{"compound": "MgZnO2", "space_group": "P-4m2", "system": "+3.6% shear strain between [110] and [001]", "method": "PET-OMat-S (machine-learned potential)", "remark": "without LO-TO splitting", "highest zone-center phonon [cm⁻¹]": 592}
{"compound": "NbWS4", "space_group": "P-6m2", "system": "+0.5% biaxial strain in the (0001) plane", "method": "PBE+D3(BJ)", "remark": "without LO-TO splitting", "highest zone-center phonon [cm⁻¹]": 415}
{"compound": "NbP (niobium phosphide)", "space_group": "I4_1md, #109", "system": "external pressure of 6 GPa", "method": "DFT-PBE", "remark": "without LO-TO splitting", "highest zone-center phonon [cm⁻¹]": 397, "expt.": "NbP (I41md) at ambient pressure: highest zone-centre phonon 391 cm⁻¹ (single crystal, Raman at room temperature)"}
{"compound": "1T-tin diselenide", "space_group": "P-3m1, #164", "system": "+1% (0001) biaxial strain", "method": "PET-OMat-S+D3(BJ) (machine-learned potential)", "remark": "without LO-TO splitting", "highest zone-center phonon [cm⁻¹]": 235}
{"compound": "Ga2Al3BN6", "space_group": "P3m1, #156", "method": "PET-OMAD-S (machine-learned potential)", "remark": "without LO-TO splitting", "highest zone-center phonon [cm⁻¹]": 1119}
{"compound": "Ta3Mn3Al2", "space_group": "R3m, #160", "method": "PET-OMat-S (machine-learned potential)", "remark": "without LO-TO splitting", "highest zone-center phonon [cm⁻¹]": 337}
{"compound": "rhombohedral germanium telluride", "system": "uniaxial ε_[11-20] = +1.5%, ε_⊥ = 0", "method": "DFT (LDA)", "remark": "without LO-TO splitting", "highest zone-center phonon [cm⁻¹]": 134, "expt.": "unstrained GeTe (R3m): highest zone-centre phonon 123 cm⁻¹ (Raman)"}
{"compound": "ordered In0.25Ga0.75Te", "space_group": "P3m1, #156", "method": "PBE+D3(BJ)", "remark": "without LO-TO splitting", "highest zone-center phonon [cm⁻¹]": 277}
{"compound": "ordered MgS0.5Se0.5", "space_group": "R-3m, #166", "method": "PET-MAD-S 1.6 (machine-learned potential)", "remark": "without LO-TO splitting", "highest zone-center phonon [cm⁻¹]": 349}
{"compound": "Cd5S4Se", "space_group": "I4/mmm", "method": "PET-OMat-S (machine-learned potential)", "remark": "without LO-TO splitting", "highest zone-center phonon [cm⁻¹]": 244}
{"compound": "delta1-molybdenum mononitride", "system": "+1.6% (0001) biaxial strain", "method": "DFT (LDA)", "remark": "without LO-TO splitting", "highest zone-center phonon [cm⁻¹]": 515}
{"compound": "1T-tin disulfide", "system": "under biaxial strain of +1% in the (0001) plane, other dimensions fixed", "method": "PBE+D3(BJ)", "remark": "without LO-TO splitting", "highest zone-center phonon [cm⁻¹]": 324, "expt.": "unstrained SnS2 (P-3m1): highest zone-centre phonon 339 cm⁻¹ (single crystal, room-temperature far-infrared reflectivity)"}
{"compound": "Ag2PdSn", "space_group": "Pm, #6", "method": "MACE-MPA-0 (machine-learned potential)", "remark": "without LO-TO splitting", "highest zone-center phonon [cm⁻¹]": 149}
{"compound": "Pt2NCl", "space_group": "P-4m2", "system": "+1.6% biaxial strain in the (001) plane, other dimensions held", "method": "DFT-PBEsol", "remark": "without LO-TO splitting", "highest zone-center phonon [cm⁻¹]": 714}
{"compound": "TiWC", "space_group": "P3m1, #156", "method": "MACE-MPA-0 (machine-learned potential)", "remark": "without LO-TO splitting", "highest zone-center phonon [cm⁻¹]": 544}
{"compound": "wurtzite magnesium oxide", "space_group": "P6_3mc, #186", "system": "under biaxial strain of +2% in the (10-10) plane, other dimensions fixed", "method": "PET-OMAD-S (machine-learned potential)", "remark": "without LO-TO splitting", "highest zone-center phonon [cm⁻¹]": 510, "expt.": "unstrained MgO (rocksalt, Fm-3m): highest zone-centre phonon 401 cm⁻¹ (powder, IR absorption)"}
{"compound": "rock-salt HfN", "space_group": "Fm-3m", "system": "-2.4% biaxial strain in the (001) plane", "method": "PET-OMat-S (machine-learned potential)", "remark": "without LO-TO splitting", "highest zone-center phonon [cm⁻¹]": 542}
{"compound": "ordered In0.5Ga0.5As", "space_group": "P3m1, #156", "method": "DFT (r2SCAN)", "remark": "without LO-TO splitting", "highest zone-center phonon [cm⁻¹]": 246}
{"compound": "cubic SrWO3", "system": "in the BaWO3 lattice", "method": "DFT (r2SCAN)", "remark": "without LO-TO splitting", "highest zone-center phonon [cm⁻¹]": 589}
{"compound": "Mn6AlBSb", "space_group": "P-6, #174", "method": "PET-OMat-S (machine-learned potential)", "remark": "without LO-TO splitting", "highest zone-center phonon [cm⁻¹]": 581}
{"compound": "MgZnB4C4", "space_group": "P2/m", "method": "SevenNet-0 (machine-learned potential)", "remark": "without LO-TO splitting", "highest zone-center phonon [cm⁻¹]": 1083}
{"compound": "ordered Cd0.5Zn0.5Se0.5Te0.5", "space_group": "R3m, #160", "system": "+1.5% uniaxial strain parallel to [1-100]", "method": "DFT-PBEsol", "remark": "without LO-TO splitting", "highest zone-center phonon [cm⁻¹]": 206}
{"compound": "RuCoVSi6", "space_group": "P3m1", "method": "PET-OMat-S (machine-learned potential)", "remark": "without LO-TO splitting", "highest zone-center phonon [cm⁻¹]": 389}
{"compound": "AlNbC2", "space_group": "P-6, #174", "method": "PET-OMat-S (machine-learned potential)", "remark": "without LO-TO splitting", "highest zone-center phonon [cm⁻¹]": 654}